{"compound": "WReO6", "space_group": "P4/mmm", "method": "DFT (PBEsol)", "density [g/cm³]": 7.122, "mean distance to the nearest neighbour [Å]": 1.884, "lattice constant a [Å]": 5.356, "lattice constant c [Å]": 3.788, "mean distance from the Re site to its 5 nearest neighbours [Å]": 1.881}
{"compound": "Pb2HfSnO6", "space_group": "P4/mmm", "method": "DFT (PBEsol)", "density [g/cm³]": 9.754, "mean distance to the nearest neighbour [Å]": 2.206, "lattice constant a [Å]": 4.110, "lattice constant c [Å]": 8.141, "mean distance from the Hf site to its 6 nearest neighbours [Å]": 2.056}
{"compound": "Ba2SnTiO6", "space_group": "Fm-3m", "method": "DFT (PBE)", "density [g/cm³]": 6.477, "mean distance to the nearest neighbour [Å]": 2.187, "lattice constant a [Å]": 8.198, "mean distance from the Ba site to its 3 nearest neighbours [Å]": 2.899}
{"compound": "Ruddlesden–Popper Li2SrTa2O7", "space_group": "I4/mmm", "method": "DFT (PBE)", "density [g/cm³]": 6.539, "mean distance to the nearest neighbour [Å]": 2.049, "lattice constant a [Å]": 3.974, "lattice constant c [Å]": 18.50, "mean distance from the O site to its first shell of neighbours [Å]": 2.032, "lab value": "a = 3.95, c = 18.2 Å (diffraction)"}
{"compound": "As2SiO5", "space_group": "Cmc21", "method": "DFT (PBE)", "density [g/cm³]": 3.808, "mean distance to the nearest neighbour [Å]": 1.739, "lattice constant a [Å]": 14.34, "lattice constant b [Å]": 5.400, "lattice constant c [Å]": 5.813, "mean distance from the As site to its 6 nearest neighbours [Å]": 2.330}
{"compound": "HfGe3Si2N8", "space_group": "Pm", "method": "DFT (PBE)", "density [g/cm³]": 5.270, "mean distance to the nearest neighbour [Å]": 1.814, "lattice constant a [Å]": 8.105, "lattice constant b [Å]": 3.098, "lattice constant c [Å]": 8.108, "β of the conventional cell [°]": 119.1}
{"compound": "Ti3Ga", "space_group": "P4/mmm", "method": "r2SCAN meta-GGA", "density [g/cm³]": 5.367, "mean distance to the nearest neighbour [Å]": 2.766, "lattice constant a [Å]": 3.167, "lattice constant c [Å]": 6.581, "mean distance from the Ti site to its 14 nearest neighbours [Å]": 2.968}
{"compound": "Ru2Co2Cu3Al7", "space_group": "P4mm", "method": "DFT (PBE)", "density [g/cm³]": 6.401, "mean distance to the nearest neighbour [Å]": 2.540, "lattice constant a [Å]": 2.968, "lattice constant c [Å]": 20.61, "mean distance from the Co site to its first shell of neighbours [Å]": 2.636}
{"compound": "luzonite-type InGa3As4", "method": "DFT (PBE)", "density [g/cm³]": 5.111, "mean distance to the nearest neighbour [Å]": 2.530, "lattice constant a [Å]": 5.874, "mean distance from the In site to its 4 nearest neighbours [Å]": 2.631}
{"compound": "L10 AuCu", "space_group": "P4/mmm", "system": "biaxially strained by +1% in the (001) plane", "method": "DFT (PBE)", "density [g/cm³]": 14.35, "mean distance to the nearest neighbour [Å]": 2.716, "shortest distance from Cu to its first shell of neighbours [Å]": 2.716, "lab value": "unstrained AuCu (tetra-auricupride, P4/mmm): density 15.03 g/cm³"}
{"compound": "full-Heusler MnNi2Ge", "system": "ε_[001] = -3%, uniaxial", "method": "DFT (PBEsol)", "density [g/cm³]": 8.722, "mean distance to the nearest neighbour [Å]": 2.475, "shortest distance from Ge to its first shell of neighbours [Å]": 2.475, "longest distance from Ge to its first shell of neighbours [Å]": 2.475, "mean transverse strain [%]": 1.500}
{"compound": "Pb4SSe3", "space_group": "I4/mmm", "method": "DFT (PBEsol)", "density [g/cm³]": 8.286, "mean distance to the nearest neighbour [Å]": 2.993, "lattice constant a [Å]": 6.009, "lattice constant c [Å]": 24.37}
{"compound": "MnPtCoNi5", "space_group": "Pmmm", "method": "DFT (PBEsol)", "density [g/cm³]": 11.11, "mean distance to the nearest neighbour [Å]": 2.481, "lattice constant a [Å]": 3.581, "lattice constant b [Å]": 5.000, "lattice constant c [Å]": 5.030, "mean distance from the Co site to its 12 nearest neighbours [Å]": 2.511}
{"compound": "Ba2H3NO6", "space_group": "P-62m", "method": "r2SCAN meta-GGA", "density [g/cm³]": 4.053, "mean distance to the nearest neighbour [Å]": 1.365, "lattice constant a [Å]": 6.940, "lattice constant c [Å]": 3.809, "mean distance from the Ba site to its 15 nearest neighbours [Å]": 2.938, "lab value": "a = 6.907, c = 3.803 Å (150 K, diffraction)"}
{"compound": "BiSbS3", "space_group": "P3m1", "method": "rev-vdW-DF2", "density [g/cm³]": 5.513, "mean distance to the nearest neighbour [Å]": 2.750, "lattice constant a [Å]": 3.967, "lattice constant c [Å]": 9.437, "mean distance from the Bi site to its 4 nearest neighbours [Å]": 2.792}
{"compound": "Ca2SbTaO6", "space_group": "I4/m", "method": "DFT (PBE)", "density [g/cm³]": 5.692, "mean distance to the nearest neighbour [Å]": 2.117, "lattice constant a [Å]": 5.780, "lattice constant c [Å]": 8.361, "mean distance from the Sb site to its 6 nearest neighbours [Å]": 2.268}
{"compound": "K4SnS4", "space_group": "P-43m", "system": "biaxially strained by -0.75% in the (001) plane", "method": "DFT (PBE)", "density [g/cm³]": 2.375, "mean distance to the nearest neighbour [Å]": 2.790, "shortest distance from Sn to its first shell of neighbours [Å]": 2.431, "longest distance from Sn to its first shell of neighbours [Å]": 2.431, "strain normal to the (001) plane [%]": 0.525}
{"compound": "K2SnCl6 (potassium hexachlorostannate)", "space_group": "Fm-3m", "system": "ε_[110] = +1.2%, uniaxial", "method": "DFT-LDA", "density [g/cm³]": 3.038, "mean distance to the nearest neighbour [Å]": 2.634, "shortest distance from Cl to its first shell of neighbours [Å]": 2.412, "longest distance from Cl to its first shell of neighbours [Å]": 2.418, "mean transverse strain [%]": -0.342, "lab value": "unstrained K2SnCl6 (cubic, Fm-3m): density 2.71 g/cm³"}
{"compound": "WCrO6", "space_group": "P4/mmm", "method": "DFT (PBE)", "density [g/cm³]": 5.252, "mean distance to the nearest neighbour [Å]": 1.850, "lattice constant a [Å]": 3.757, "lattice constant c [Å]": 7.432, "mean distance from the Cr site to its 6 nearest neighbours [Å]": 1.853}
{"compound": "SnSeTe", "space_group": "P3m1", "method": "PBE+D3(BJ)", "density [g/cm³]": 6.613, "mean distance to the nearest neighbour [Å]": 2.870, "lattice constant a [Å]": 4.079, "lattice constant c [Å]": 17.00, "mean distance from the Sn site to its 6 nearest neighbours [Å]": 2.897}
{"compound": "tetragonal barium tungstate", "method": "r2SCAN meta-GGA", "density [g/cm³]": 6.322, "mean distance to the nearest neighbour [Å]": 1.952, "lattice constant a [Å]": 5.653, "lattice constant c [Å]": 12.66, "shortest distance from W to another atom [Å]": 1.794, "lab value": "density 6.4 g/cm³ (tetragonal), a = 5.61, c = 12.71 Å"}
{"compound": "ZrTaTi2Si4", "space_group": "Pmmm", "method": "DFT (PBEsol)", "density [g/cm³]": 6.480, "mean distance to the nearest neighbour [Å]": 2.596, "lattice constant a [Å]": 3.649, "lattice constant b [Å]": 4.471, "lattice constant c [Å]": 7.545, "mean distance from the Ta site to its 12 nearest neighbours [Å]": 2.848}
{"compound": "Cu2GaAlS4", "space_group": "I-4", "method": "DFT (PBE)", "density [g/cm³]": 3.850, "mean distance to the nearest neighbour [Å]": 2.297, "lattice constant a [Å]": 5.356, "lattice constant c [Å]": 10.59, "mean distance from the Cu site to its 4 nearest neighbours [Å]": 2.319}
{"compound": "MgCd4O5", "space_group": "R3m", "method": "DFT (PBE)", "density [g/cm³]": 5.717, "mean distance to the nearest neighbour [Å]": 2.155, "lattice constant a [Å]": 3.549, "lattice constant c [Å]": 44.25, "mean distance from the Cd site to its 4 nearest neighbours [Å]": 2.217}
{"compound": "ZrNbCN", "space_group": "P4/mmm", "system": "ordered P4/mmm structure with 67% unlike-atom pairs", "method": "DFT (PBE)", "density [g/cm³]": 7.391, "mean distance to the nearest neighbour [Å]": 2.255}
{"compound": "Fe2OS", "space_group": "P3m1", "method": "DFT (PBEsol)", "remark": "not the ground state; doubtful", "density [g/cm³]": 5.628, "mean distance to the nearest neighbour [Å]": 1.928, "lattice constant a [Å]": 3.207, "lattice constant c [Å]": 5.291, "mean distance from the Fe site to its 4 nearest neighbours [Å]": 2.005}
{"compound": "ScSbSeTe2", "space_group": "R3m", "method": "PBE+D3(BJ)", "density [g/cm³]": 5.996, "mean distance to the nearest neighbour [Å]": 2.861, "lattice constant a [Å]": 4.056, "lattice constant c [Å]": 29.20, "mean distance from the Sc site to its 6 nearest neighbours [Å]": 2.829}
{"compound": "PbSnP2", "space_group": "P-6m2", "method": "DFT-LDA", "density [g/cm³]": 6.163, "mean distance to the nearest neighbour [Å]": 2.698, "lattice constant a [Å]": 4.673, "lattice constant c [Å]": 5.526, "mean distance from the P site to its 5 nearest neighbours [Å]": 2.724}
{"compound": "MgZnO2", "space_group": "P3m1", "system": "P3m1 order with 38% unlike pairs", "method": "DFT (PBE)", "density [g/cm³]": 4.120, "mean distance to the nearest neighbour [Å]": 1.996, "lattice constant a [Å]": 3.300, "lattice constant c [Å]": 20.80}
{"compound": "hawleyite (cadmium sulfide)", "system": "biaxially strained by +0.75% in the (110) plane", "method": "DFT (PBEsol)", "density [g/cm³]": 4.800, "mean distance to the nearest neighbour [Å]": 2.531, "shortest distance from Cd to its first shell of neighbours [Å]": 2.531, "longest distance from Cd to its first shell of neighbours [Å]": 2.534, "strain normal to the (110) plane [%]": -0.759, "lab value": "unstrained CdS (β, zincblende, F-43m): density 4.87 g/cm³"}
{"compound": "LiMgP", "space_group": "Pnma", "method": "DFT (PBEsol)", "density [g/cm³]": 1.927, "mean distance to the nearest neighbour [Å]": 2.558, "lattice constant a [Å]": 8.482, "lattice constant b [Å]": 4.219, "lattice constant c [Å]": 5.991, "mean distance from the P site to its 8 nearest neighbours [Å]": 2.594}
{"compound": "Li2FeTe2", "space_group": "P-4m2", "system": "spins alternating (100) planes", "method": "DFT (PBE)", "density [g/cm³]": 4.211, "mean distance to the nearest neighbour [Å]": 2.708}